rock-salt HfC, +2% (001) biaxial strain
functional: PBEsol
lowest zone-center optical phonon frequency (negative if imaginary): 391.6 cm⁻¹

cubic MgGa₃ (Pm3̄m)
functional: LDA
electronic DOS in a window of about ±0.2 eV centered on the Fermi energy: 0.347 states/eV per atom
average Fermi velocity: 12.85 10⁵ m/s

triclinic Cd₂B₂O₅ (P1̄), +1% (010) biaxial strain
functional: PBE
calculated minimum direct energy gap: 2.394 eV

monoclinic CoAgTe₄ (P2₁/c)
functional: PET-OMat-S (machine-learned potential)
bulk modulus K: 60 GPa

trigonal ZnMg₂N₂ (P3̄m1)
functional: PBE
lowest zone-center optical phonon frequency (negative if imaginary): 76.99 cm⁻¹

ordered ReS₁.₅Se₀.₅, 2D sheet
functional: PBE
electronic DOS in a window of about ±0.2 eV centered on the Fermi energy: 0.282 states/eV per atom

CoNi3Si2 (Pmc21)
functional: PBEsol
electronic DOS in a window of about ±0.4 eV centered on the Fermi energy: 0.528 states/eV per atom

trigonal InGaAl₂P₄ (P3m1), -1.5% (0001) biaxial strain
functional: PBEsol
volume: 21.1 Å3/atom

tetragonal NaSbMn₂O₆ (P4mm)
functional: PBE+U
largest single-site spin moment (m_max): 3.220 Bohr magnetons

AsCl3 (P212121), -3% uniaxial strain along [001], other dimensions held
functional: r²SCAN+D3(BJ)
average nearest-neighbour interatomic distance: 2.190 Å
minimum distance from Cl to its nearest neighbors: 2.185 Å
maximum distance from Cl to its first-shell neighbors: 2.199 Å

Bh-ordered CoPt, P = 6 GPa
functional: LDA
calculated E_gap: 0.00 eV
measured: CoPt (P4/mmm) at ambient pressure: band gap 0 eV (metallic, no gap)

B5P3As2 (R3m)
functional: PET-OMAD-S (machine-learned potential)
volume: 12.4 Å3/atom

ω-Ti, P = 2 GPa
functional: optB88-vdW
volume: 16.5 Å3/atom
measured: Ti (P63/mmc) at ambient pressure: volume 17.66 Å³/atom (diffraction)

Pt5S4 (P21/c)
functional: PBEsol
electronic DOS in a window of about ±0.4 eV centered on the Fermi energy: 0.310 states/eV per atom

MnFePd3Ni3 (Amm2), +3% biaxial strain in the (001) plane
functional: PBEsol
magnetic moment: 1.20 Bohr magnetons per atom

orthorhombic GeSiCSn (Pmm2)
functional: r²SCAN
ΔH_f: 0.44 eV atom⁻¹